We ran PBE+U on orthorhombic VCu2Ca2O5 [Cmmm] and found that its energy of formation is -2.07 eV/atom.

We ran PBE on tetragonal AgCsGe2Cl6 [P4/mmm] (remark: doubtful: it includes the strain energy of another functional's geometry) and found that its energy of formation is -0.89 eV/atom.

When tetragonal PdCo2RuSi8 [P4/mmm] is calculated with LDA, the energy of formation is -0.46 eV/atom.

We ran MACE-MPA-0 (machine-learned potential) on orthorhombic disodium tin trioxide (Na2SnO3) [Cmcm] and found that its energy of formation is -1.74 eV/atom. When Na2SnO3 (phase not stated) is measured, the formation enthalpy is -276 kcal/mol (298 K).

When hexagonal Ta2VN3 [P-6m2] is calculated with SevenNet-0 (machine-learned potential), the energy of formation is -0.94 eV/atom.

When orthorhombic Co4Tb3Ge4 [Fmm2] is calculated with PBE, the energy of formation is -0.58 eV/atom.

When NaCoFeF6 [P42nm] is calculated with PBE+U, the energy of formation is -2.66 eV/atom.

We ran PBEsol+D3(BJ) on Na3LiO2 [Pn-3m] (remark: doubtful: it includes the strain energy of another functional's geometry) and found that its energy of formation is -1.40 eV/atom.

When tetragonal MoTaC2 [P4/mmm] is calculated with PBEsol, the energy of formation is -0.30 eV/atom.

When NaAu3S2 [C2/m] is calculated with PET-MAD-S 1.6 (machine-learned potential), the energy of formation is -0.32 eV/atom.

We ran PET-OMat-S (machine-learned potential) on cubic GaCo4AuS8 [F-43m] and found that its energy of formation is -0.44 eV/atom.

When monoclinic V2CrScO8 [C2/m] is calculated with PBE+U, the energy of formation is -2.70 eV/atom.

We ran PBE on hexagonal Ni2Ir2GeSi [P-6m2] and found that its energy of formation is -0.30 eV/atom.

We ran LDA on tetragonal SnPbSc2O6 [P4/mmm] (remark: doubtful: it includes the strain energy of another functional's geometry) and found that its energy of formation is -1.46 eV/atom.

When TaNb2P3 [Amm2] is calculated with r2SCAN+rVV10 (remark: doubtful: it includes the strain energy of another functional's geometry), the energy of formation is -1.08 eV/atom.

We ran MACE-MPA-0 (machine-learned potential) on alpha-GaPO4 [P3121] and found that its energy of formation is -2.30 eV/atom. Measurements on it find a formation enthalpy of -1413 kJ/mol (trigonal).

When rhombohedral Bi2Ag [R-3m] is calculated with r2SCAN+rVV10, the energy of formation is 0.19 eV/atom.

We ran PET-OMat-S (machine-learned potential) on orthorhombic TiZrW2N4 [Pmm2] and found that its energy of formation is -0.84 eV/atom.

We ran PET-OMat-S (machine-learned potential) on orthorhombic platinum diarsenide (PtAs2) [Pnnm] and found that its energy of formation is -0.49 eV/atom. Measurements on PtAs2 (Pa-3) find a formation enthalpy of -176 kJ/mol (give or take 0.051, at 298 K, from decomposition pressures by torsion effusion).

We ran PBE on 19H-carborundum (remark: doubtful: it includes the strain energy of another functional's geometry) and found that its energy of formation is -0.32 eV/atom. In experiments on SiC (phase not stated), the formation enthalpy is -65 kJ/mol (298 K).

We ran LDA on cubic Hg4TeO7 [F-43m] and found that its energy of formation is -0.59 eV/atom.

We ran PBEsol on tetragonal ZrMo2Si2 [I4/mmm] and found that its energy of formation is -0.42 eV/atom.

When monoclinic AlMn2Sb [P21] is calculated with PBE, the energy of formation is -0.02 eV/atom.

We ran SevenNet-0 (machine-learned potential) on WN [Fm-3m] and found that its energy of formation is 0.17 eV/atom. In experiments on WN (δ, WC-type, P-6m2), the formation enthalpy is -24.5 kJ/mol (298 K).

When HfZrN2 [P4/mmm] is calculated with AM05 (remark: doubtful: it includes the strain energy of another functional's geometry), the energy of formation is -1.81 eV/atom.

When hexagonal ordered AlSe0.5S0.5 [P-6m2] (ordered P-6m2 structure with 0% unlike-atom pairs) is calculated with PBE+D3(BJ), the energy of formation is -0.78 eV/atom.

When hexagonal Ni13Pr3B2 [P6/mmm] is calculated with PBE, the energy of formation is -0.35 eV/atom.

When Al2B4N5As [Amm2] is calculated with optB88-vdW (remark: doubtful: it includes the strain energy of another functional's geometry), the energy of formation is -0.55 eV/atom.

We ran SevenNet-l3i5 (machine-learned potential) on AgBiOTe [P4/nmm] and found that its energy of formation is -0.59 eV/atom.

We ran rVV10 on monoclinic Zn5Ge3O8 [Cm] and found that its energy of formation is -1.21 eV/atom.

When C5Ge2Si5 [Pmm2] is calculated with PBEsol, the energy of formation is 0.41 eV/atom.

We ran r2SCAN on TiAlN [P31m] (remark: doubtful: it includes the strain energy of another functional's geometry) and found that its energy of formation is -0.87 eV/atom.